DFT results

## AuCaP in P6_3/mmc
DFT-r2SCAN results
volume: 21 Å³ per atom
experiment: volume 20.47 Å³/atom (diffraction)

## Ni2MgO4 in I4_1/amd
DFT-HSE06 results
volume: 10 Å³ per atom